Computed values

alpha-PbO2-type stannic oxide (space group Pbcn); r2SCANh; computed minimum vertical band gap: 2.834 eV [measured: SnO2 (Pbcn): band gap = 3.74 eV (film, optical transmission)]
Sn₂GeC (space group P3m1); DFT (LDA) (remark: without LO-TO splitting); highest optical phonon frequency at Γ: 532 cm^-1
VOTe (space group Pmn2₁); PET-OMat-S (machine-learned potential) (remark: doubtful: it relaxed to a cell whose proportions differ from the given one's by over 8%; without LO-TO splitting); highest optical phonon frequency at Γ: 536 cm^-1
CuZr (space group Pm-3m); r2SCAN+rVV10; cell volume per atom: 17.1 Å3/atom
CaMnSe3 (space group I4/m), +1.5% biaxial strain in the (110) plane, other dimensions held; DFT-PBE (remark: not the ground state; doubtful: the cell's symmetry or starting geometry may have kept it from a lower structure); average nearest-neighbor distance: 2.648 Å; smallest first-neighbour distance of manganese: 2.412 Å; d_max from Mn to its first coordination shell: 2.438 Å
Ta₂AgCuO₆ (space group R32); PBE+U; electron effective mass: 0.64 m₀
CdSnTe2 (space group Cmmm), +3% shear strain between [010] and [001]; SevenNet-l3i5 (machine-learned potential); energy difference ΔE with respect to the unstrained lattice: 1.194 meV atom⁻¹; shear stress component: 0.414 GPa
TiIr2NiSi4 (space group Pm), +2.25% shear strain between [100] and [010]; PET-OMat-S (machine-learned potential); energy difference ΔE with respect to the unstrained lattice: 0.507 meV atom⁻¹; shear stress component: 0.514 GPa